Calculated properties

formula; space group; case; functional; bulk modulus [GPa]; observed
tetragonal In2AlSb2As; I-4m2; -; DFT (PBEsol); 50; -
tetragonal HfTa3C4; P4/mmm; -; PET-MAD-S 1.6 (machine-learned potential); 245; -
NaCl-type BaO; -; -; DFT (PBEsol); 78; bulk modulus = 66.2 GPa (6-coordinated)
hexagonal NaSnP; P6_3mc; -; PET-OMAD-S (machine-learned potential); 30; -
rhombohedral CuAl; R-3m; -; DFT (PBEsol); 115; -
trigonal LuYO3; P3m1; -; DFT (PBEsol); 156; -
trigonal Hf2TiC3; P-3m1; -; r2SCAN meta-GGA; 247; -
rock-salt CaS; -; [001] axis strained uniaxially by +2%; DFT (PBEsol); 58; CaS (Fm-3m): bulk modulus = 64 GPa (high-pressure equation of state)
cubic Li8SeO3; Pm-3m; -; DFT (PBE); 58; -
rhombohedral PbSnSSe; R3m; -; DFT (PBEsol); 57; -
VFe2Al; Fm-3m; -; DFT (PBEsol); 240; -
TaMoC2; P-6m2; -; DFT (PBEsol); 340; -